DFT results

ordered In0.75Ga0.25S in Cmmm, no. 65 by PBEsol → average volume per atom 21.1 Å^3/atom
gray selenium by r2SCAN+D3(BJ) → average volume per atom 27.0 Å^3/atom; vs measured: volume = 27.26 Å³/atom (diffraction)
iron platinum (FePt) in Pm-3m, no. 221 by PBEsol (remark: not the ground state) → average volume per atom 13.6 Å^3/atom; vs measured: FePt (P4/mmm): volume = 13.70 Å³/atom (diffraction)
α-silicon nitride in P31c, no. 159 by PET-OMat-S+D3(BJ) (machine-learned potential) → average volume per atom 10.5 Å^3/atom; vs measured: volume = 10.49 Å³/atom (diffraction)
CoSi in P63/mmc by MACE-MPA-0 (machine-learned potential) → average volume per atom 14.9 Å^3/atom
MnCo4Ni3 in P-4m2, -1.5% biaxial strain in the (100) plane by PET-OMat-S (machine-learned potential) → average volume per atom 10.9 Å^3/atom
ordered Si0.5Sn0.5 in P3m1, no. 156, +1% biaxial strain parallel to (11-20) by PBE → average volume per atom 28.4 Å^3/atom
AgSb3 in Pm-3m, no. 221 by PBE → average volume per atom 25.6 Å^3/atom
ordered SnS1.75Te0.25 in P3m1, no. 156, -1.5% biaxial strain parallel to (0001) by PBE+D3(BJ) → average volume per atom 23.1 Å^3/atom
WSnSe4 in P3m1, no. 156 by LDA → average volume per atom 22.2 Å^3/atom
As3Sb in Pm, no. 6, +0.8% [001] uniaxial strain by PBEsol → average volume per atom 23.5 Å^3/atom
BiScSe2Te in R3m, no. 160 by LDA → average volume per atom 26.5 Å^3/atom